* ordered W$_{0.5}$Mo$_{0.5}$ (space group Cmmm, #65): EAM (force field) structural energy difference relative to the Imma form -4.09 meV atom⁻¹
* Hf1 N4 Nb2 Ta1 (space group C2/m, #12), -2% [100] uniaxial strain: DFT (PBE) unit-cell parameter a 10.20 Å, lattice parameter b 3.163 Å, lattice constant c 5.531 Å, mass per unit volume 11.35 g/cm³, nearest-neighbor distance averaged over all atoms 2.184 Å, minimum first-shell coordination distance d$_{min}$ of N 2.157 Å
* Co3 Fe2 Ni2 Pt1 (space group Pmmm, #47): AM05 density of states N(E) averaged over approximately E$_F$ ± 0.2 eV 0.825 states/eV per atom, DOS spin polarization near E$_F$ -55.12 %, maximum local spin moment 2.792 Bohr magnetons
* ilmenite-type calcium metastannate, +0.5% [0001] uniaxial strain: DFT (PBEsol) V/N 13.4 Å^3/atom; vs observed: unstrained CaSnO3 (R-3): volume = 13.29 Å³/atom (diffraction)
* α-ditantalum carbide, (0001) biaxial strain, ε$_∥$ = -1.5%, ε$_⊥$ = 0: DFT (PBEsol) (remark: doubtful: the k-mesh, or the interpolation on it, may be too coarse) density of states N(E) averaged over approximately E$_F$ ± 0.2 eV 0.226 states/eV per atom, mean Fermi speed 4.011 10⁵ m/s
* Co1 Ir1 Ni1 Si6 (space group Imm2, #44): DFT (PBE) density of states N(E) averaged over approximately E$_F$ ± 0.2 eV 0.261 states/eV per atom
* ordered In$_{0.75}$Al$_{0.25}$ (space group P4/mmm, #123): DFT (PBEsol) density of states N(E) averaged over approximately E$_F$ ± 0.2 eV 0.479 states/eV per atom, mean Fermi speed 9.865 10⁵ m/s
* ordered Sn$_{0.3}$Ge$_{0.4}$Si$_{0.3}$ (space group Cm, #8), -2% biaxial strain parallel to (001): MACE-MPA-0 (machine-learned potential) V/N 25.0 Å^3/atom
* ordered Mg$_{0.25}$Zn$_{0.75}$O (space group P3m1, #156), -2.4% biaxial strain parallel to (0001): RPBE (remark: doubtful: the differences between the cells may be largely numerical noise or rounding) hole eff. mass (directional harmonic avg.) 0.866 m₀
* As3 N5 (space group Imm2, #44), +1.2% biaxial strain parallel to (100): PBEsol+D3(BJ) CBM effective mass 0.28 m₀
* Mg1 Mn1 Te2 (space group P$\bar{3}$m1, #164): DFT (LDA) (remark: not the ground state; doubtful) lowest q = 0 optical phonon frequency ν$_{opt}$ (minus sign if imaginary) 97.29 cm⁻¹
* Cu2 Ni1 Pt1 (space group Cmmm, #65): PET-OMat-S (machine-learned potential) lowest q = 0 optical phonon frequency ν$_{opt}$ (minus sign if imaginary) 83.23 cm⁻¹
* ordered Ta$_{0.6}$Nb$_{0.4}$C (space group Cm, #8), +1.5% [001] uniaxial strain: DFT (r2SCAN) theoretical E$_{gap}$ 0.00 eV
* Cl1 Sb1 Sr2 (space group P3m1, #156): DFT (PBE) CBM effective mass 0.28 m₀
* Au1 Ge1 Sc1 (space group P6$_3$mc, #186): PET-OMAD-S (machine-learned potential) ΔE$_f$ -0.80 eV per atom
* ordered W$_{0.5}$Mo$_{0.5}$Se$_2$, isolated sheet, +1% in-plane biaxial strain: PW91 CBM effective mass 0.42 m₀
* TbPrFe2Si4 (space group Immm): DFT (PBE) V/N 17.3 Å^3/atom
* HfZrAs2P2 (space group Pm), -2.4% uniaxial strain along [100]: DFT (PBE) V/N 17.7 Å^3/atom
* α-trisilicon tetranitride (space group P31c, #159): DFT (PBE) CBM effective mass 0.70 m₀; vs observed: Si3N4 (amorphous): electron mass = 0.5 m_e (film, approximate value)
* In3GaP4 (space group P-43m): PBEsol+D3(BJ) V/N 23.8 Å^3/atom
* Al1 Ce1 Cu3 Ga1 (space group P2/m, #10): DFT (LDA) unit-cell parameter a 4.990 Å, lattice parameter b 4.095 Å, lattice constant c 5.068 Å, mass per unit volume 7.742 g/cm³, nearest-neighbor distance averaged over all atoms 2.557 Å, conventional unit cell angle β 117.7 °
* As3 Ga3 Mg1 Mn6 (space group P$\bar{6}$m2, #187), +0.8% biaxial strain parallel to (0001): PET-OMat-S (machine-learned potential) V/N 14.5 Å^3/atom
* Hf1 Mg1 O5 Ti1 (space group Amm2, #38), ε = -3.6% along [001], all other strain components zero: SevenNet-0 (machine-learned potential) strain energy 13.19 meV atom⁻¹, uniaxial stress (+ tensile, − compressive) -9.386 GPa
* Nb2 O10 Ta1 V1 (space group Cm, #8), pressurized to 2.5 GPa: DFT (r2SCAN) (remark: doubtful: the cells may differ in a second way, such as a distortion that only some of them made, so their differences needn't come from the stated change) minimum first-shell coordination distance d$_{min}$ of V 1.684 Å, distance from vanadium to the furthest atom in its first coordination sphere 2.009 Å